DFT results

RbSr2Nb3O10 in P4/mmm by r²SCAN -> atomic volume 14.7 Å3/atom [experiment: volume 14.48 Å³/atom (diffraction)]
Cd3MnTe4 in Pmm2 by HSE06 -> atomic volume 34.6 Å3/atom
betaI-Li2CoSiO4 by r2SCAN+U -> atomic volume 10.3 Å3/atom
Li2Ti6O13 in C2/m by r²SCAN -> atomic volume 12.4 Å3/atom [experiment: volume 12.32 Å³/atom (diffraction)]
Rh13Pt3 in Amm2 by PBEsol -> atomic volume 13.8 Å3/atom
Si2(CN2)N2 in Aea2 by r2SCAN+rVV10 -> atomic volume 13.1 Å3/atom
Mg2CdTe3 in Cc by HSE06 -> atomic volume 34.3 Å3/atom
cubic SnTe by r2SCAN+rVV10 -> atomic volume 31.7 Å3/atom [experiment: volume 31.45 Å³/atom (diffraction)]
Hf2Si in I4/mcm by r²SCAN -> atomic volume 18.5 Å3/atom
SrPtO3 in P6_3mc by r²SCAN -> atomic volume 14.5 Å3/atom
Na3Mg2SbS6 in C2/m by HSE06 -> atomic volume 20.1 Å3/atom
MgIn2S4 in Imma by r²SCAN -> atomic volume 22.2 Å3/atom [experiment: MgIn2S4 (Fd-3m): volume 21.80 Å³/atom (diffraction)]
ScNiIrSi3 in I4/mmm by r²SCAN -> atomic volume 15.4 Å3/atom
Sc4Ga4O11 in P1 by r²SCAN -> atomic volume 10.6 Å3/atom
Sc3Rh7P4 in C2/m by r2SCAN+rVV10 -> atomic volume 14.5 Å3/atom
Sr2YTaO6 in P21/c by HSE06 -> atomic volume 14.0 Å3/atom [experiment: volume 14.04 Å³/atom (293 K, diffraction)]
NdMn6Ge6 in P6/mmm by r²SCAN -> atomic volume 14.9 Å3/atom
BaPd2Cd in Pmmn by r2SCAN+rVV10 -> atomic volume 24.9 Å3/atom
NiCu6Zn12 in R-3 by r2SCAN+rVV10 -> atomic volume 12.9 Å3/atom
Sr3Cu4Ge4 in Immm by r²SCAN -> atomic volume 20.9 Å3/atom
SrMg2P2 in P-3m1 by r2SCAN+rVV10 -> atomic volume 23.0 Å3/atom
ordered Mg0.75Zn0.25S in I-42m by r²SCAN -> atomic volume 21.9 Å3/atom
Li2SnSe3 in Cc by HSE06 -> atomic volume 25.8 Å3/atom [experiment: volume 25.08 Å³/atom (173 K, diffraction)]
BaAg2Au3 in Cmcm by r²SCAN -> atomic volume 23.7 Å3/atom